First-principles data

Q: What does GFN1-xTB (tight binding) give for Si substituting for Ge (Si_Ge) (site 6 of 6) in Ge3C [No. 156] (1-in-24 replacement)?
A: The density of states N(E) averaged over approximately EF ± 0.4 eV is 0.128 states/eV per atom.

Q: What does DFT-r2SCAN give for HfTi5N6 [No. 12]?
A: The density of states N(E) averaged over approximately EF ± 0.4 eV is 0.384 states/eV per atom.

Task: estimate the DFT-r2SCAN result for TaNbO3Se [No. 157] (remark: doubtful: it includes the strain energy of another functional's geometry).
Answer: ΔEf -1.95 eV atom⁻¹

Q: What does DFT (LDA) give for a (001)-oriented surface of face-centered cubic Au (8.2 Å thick film)?
A: The density of states N(E) averaged over approximately EF ± 0.2 eV is 0.285 states/eV per atom.

Task: estimate the DFT-PBEsol result for a (010)-oriented surface of NbW2Mo2 [No. 42] (4.5 Å thick film).
Answer: WF 4.60 eV

Q: What does DFT-r2SCAN give for a (11-20)-oriented surface of SnSi2CGe2 [No. 156] (5.7 Å thick film) (remark: doubtful: the cell's symmetry or starting geometry may have kept it from a lower structure)?
A: The WF is 5.01 eV.

Task: estimate the DFT (LDA) result for InGaSSe [R3m].
Answer: min. optical phonon freq. at Γ (imag. as negative) 51.27 1/cm

Q: What does DFT-PBEsol give for a (100)-oriented surface of Ca3Hg2 [No. 127] (12.6 Å thick film)?
A: The average distance from each atom to its closest neighbor is 3.122 Å, the slab thickness between the outermost nuclei is 10.79 Å and the shortest interatomic distance d_min is 3.050 Å.

Q: What does MACE-MPA-0 (machine-learned potential) give for a (10-11)-oriented surface of ilmenite-type LiNbO3 (13.0 Å thick film)?
A: The surface energy σ is 0.67 J/m^2.

Q: What does DFT-PBEsol give for TiNiSi4 [R-3m]?
A: The density of states N(E) averaged over approximately EF ± 0.2 eV is 0.343 states/eV per atom.

Q: What does HSE06+D3(BJ) give for B1 LiF?
A: The calculated bandgap is 12.34 eV.
Experiment gives it an optical gap of 12.6 eV (lowest exciton).

Task: estimate the DFT-PBEsol result for the (001) surface of Cr3S4 [C2/m] (5.2 Å film) (remark: not the ground state).
Answer: density of states N(E) averaged over approximately EF ± 0.2 eV 0.702 states/eV per atom, near-EF spin polarization 14.74 % and largest on-site spin moment 1.286 Bohr magnetons

Task: estimate the PBE+D3(BJ) result for a sheet of BiSb5Te9 [Cm] (2 layers).
Answer: ionization potential 4.72 eV

Task: estimate the DFT-PBEsol result for Ge substituting for Al (Ge_Al) (next to 10 Al and 2 Ni) in NiAl3 [No. 65] (1-in-24 replacement).
Answer: substitution energy 0.27 eV

Q: What does DFT-PBE give for K2PtCl6-type Rb2WCl6?
A: The calculated bandgap is 0.00 eV.

Task: estimate the PBE+D3(BJ) result for As substituting for Te (As_Te) (site 3 of 5) in W2Mo2Se3Te5 [No. 6] (1-in-10 replacement).
Answer: density of states N(E) averaged over approximately EF ± 0.4 eV 0.327 states/eV per atom